When InAlS3 [#12] is calculated with rVV10, the ΔHf is -0.87 eV/atom.
In experiments on Cs2NaLuCl6 (Fm-3m), the formation enthalpy is -2390 kJ/mol, or -2.48 eV/atom (ideal cryolite (elpasolite), cubic, single crystal, 298 K, solution calorimetry with thermochemical cycle). When elpasolite Cs2NaLuCl6 is calculated with N12, the ΔHf is -2.07 eV/atom.
We ran PET-OMAD-S (machine-learned potential) on In4AlN5 [#160] and found that its ΔHf is -0.23 eV/atom.
When Na2LaO6I [#148] is calculated with r2SCAN+rVV10, the ΔHf is -1.88 eV/atom.
When AgNbSe3 [#63] is calculated with r²SCAN, the ΔHf is -0.64 eV/atom.
When NaLiZn2I6 [#8] is calculated with r2SCAN+D3(BJ), the ΔHf is -1.17 eV/atom.
When MoIr2Cu [#123] is calculated with PET-OMat-S (machine-learned potential), the ΔHf is -0.12 eV/atom.
We ran MS-PBEl on Cu2Sn [#164] (remark: doubtful: the cell isn't fully relaxed) and found that its ΔHf is 0.13 eV/atom.